First-principles data

crystal & space group & theory & remark & result & lab value \\
\hline
Fe$_4$CuAl$_8$ & I4/mmm & DFT-r2SCAN & - & maximum atomic magnetic moment μ$_{max}$ 1.02 Bohr magnetons; saturation magnetic polarisation J$_s$ 0.00 T; magnitude of the spin polarization at the Fermi level 0.0 %; energy gain of the FM state over the most stable alternative spin configuration -21 meV per magnetic atom & - \\
Cr$_4$O$_5$(OH)$_3$ & Pm & r2SCAN+U & - & maximum atomic magnetic moment μ$_{max}$ 2.41 Bohr magnetons; saturation magnetic polarisation J$_s$ 1.05 T; magnitude of the spin polarization at the Fermi level 100 %; energy gain of the FM state over the most stable alternative spin configuration 6.6 meV per magnetic atom & - \\
FeGeO$_3$(OH) & Pmn2$_1$ & r2SCAN+U & - & maximum atomic magnetic moment μ$_{max}$ 3.96 Bohr magnetons; saturation magnetic polarisation J$_s$ 0.00 T; energy gain of the FM state over the most stable alternative spin configuration -55 meV per magnetic atom & - \\
NaHf$_2$VF$_{11}$ & C2/m & DFT-PBE & - & maximum atomic magnetic moment μ$_{max}$ 2.23 Bohr magnetons; saturation magnetic polarisation J$_s$ 0.00 T; energy gain of the FM state over the most stable alternative spin configuration -2 meV per magnetic atom & - \\
KV(SO$_4$)$_2$ & C2/m & r2SCAN+U & the magnetic order is undecided & maximum atomic magnetic moment μ$_{max}$ 1.57 Bohr magnetons; saturation magnetic polarisation J$_s$ 0.00 T; energy gain of the FM state over the most stable alternative spin configuration 0.0 meV per magnetic atom & - \\
MnTiI$_2$Cl$_2$ & C2/c & r2SCAN+U+rVV10 & the magnetic order is undecided & maximum atomic magnetic moment μ$_{max}$ 4.48 Bohr magnetons; saturation magnetic polarisation J$_s$ 0.00 T & - \\
monoclinic strontium hexahydroxocuprate(II) & P21/c, No. 14 & r2SCAN+rVV10 & the magnetic order is undecided & maximum atomic magnetic moment μ$_{max}$ 0.69 Bohr magnetons; saturation magnetic polarisation J$_s$ 0.08 T; energy gain of the FM state over the most stable alternative spin configuration 0.0 meV per magnetic atom & - \\
ZnFe5O8 & R3m & r2SCAN+U & - & maximum atomic magnetic moment μ$_{max}$ 3.97 Bohr magnetons; saturation magnetic polarisation J$_s$ 1.08 T; energy gain of the FM state over the most stable alternative spin configuration -111.4 meV per magnetic atom & Zn0.5Fe2.5O4 (alloy, spinel, Fd-3m): saturation moment per atom = 0.829 μB \\
SrAcMnFeO$_6$ & P4/nmm & r2SCAN+U & - & maximum atomic magnetic moment μ$_{max}$ 3.86 Bohr magnetons; saturation magnetic polarisation J$_s$ 0.78 T; energy gain of the FM state over the most stable alternative spin configuration 3 meV per magnetic atom & - \\
TiFe6Co3 & P4/mmm & DFT-PBE & - & maximum atomic magnetic moment μ$_{max}$ 2.68 Bohr magnetons; saturation magnetic polarisation J$_s$ 1.87 T; magnitude of the spin polarization at the Fermi level 12 %; energy gain of the FM state over the most stable alternative spin configuration 111 meV per magnetic atom & - \\
NaV$_3$Se$_4$ & C2/m & DFT-r2SCAN & - & maximum atomic magnetic moment μ$_{max}$ 2.24 Bohr magnetons; saturation magnetic polarisation J$_s$ 0.00 T; magnitude of the spin polarization at the Fermi level 0.0 %; energy gain of the FM state over the most stable alternative spin configuration -39 meV per magnetic atom & - \\
cubic GdH$_3$ & - & DFT-r2SCAN & - & maximum atomic magnetic moment μ$_{max}$ 6.85 Bohr magnetons; saturation magnetic polarisation J$_s$ 2.28 T; magnitude of the spin polarization at the Fermi level 88 %; energy gain of the FM state over the most stable alternative spin configuration 6 meV per magnetic atom & - \\
U$_2$Re$_2$Os & Cmcm & DFT-r2SCAN & - & maximum atomic magnetic moment μ$_{max}$ 0.57 Bohr magnetons; saturation magnetic polarisation J$_s$ 0.01 T; magnitude of the spin polarization at the Fermi level 17 % & - \\
LiLa2OsO6 & P21/c & DFT-r2SCAN & - & maximum atomic magnetic moment μ$_{max}$ 1.33 Bohr magnetons; saturation magnetic polarisation J$_s$ 0.00 T; energy gain of the FM state over the most stable alternative spin configuration -22 meV per magnetic atom & ordered moment = 1.81 μB (powder, for Os, 3.5 K, neutron diffraction) \\
LiMnO$_2$ & C2 & DFT-r2SCAN & - & maximum atomic magnetic moment μ$_{max}$ 3.21 Bohr magnetons; saturation magnetic polarisation J$_s$ 0.00 T; energy gain of the FM state over the most stable alternative spin configuration -32 meV per magnetic atom & LiMnO2 (Pmmn): ordered moment = 3.69 μB (for Mn, at 11 K, by neutron diffraction, on a powder) \\
Cs$_2$CoBrF$_3$ & P$\bar{3}$m1 & DFT-r2SCAN & - & maximum atomic magnetic moment μ$_{max}$ 2.44 Bohr magnetons; saturation magnetic polarisation J$_s$ 0.00 T; energy gain of the FM state over the most stable alternative spin configuration -1 meV per magnetic atom & - \\